First-principles data

Calculations on VCoSi (No. 62) with r2SCAN yield a density of 6.489 g/cm³, a mean distance to the nearest neighbour of 2.316 Å, a lattice constant a of 5.931 Å, a lattice constant b of 3.516 Å, a lattice constant c of 6.771 Å and a mean distance from V to its 16 nearest neighbours of 2.783 Å. Experiment gives it a = 5.954, b = 3.596, c = 6.856 Å (293 K, diffraction, on the paper's own axes).

With r2SCAN, we obtain for Ti3Rh3Pt3Cu2Pd (No. 2) a density of 12.50 g/cm³, a mean distance to the nearest neighbour of 2.624 Å, a lattice constant a of 5.323 Å, a lattice constant b of 5.417 Å, a lattice constant c of 6.637 Å and a mean distance from Pd to its 12 nearest neighbours of 2.725 Å.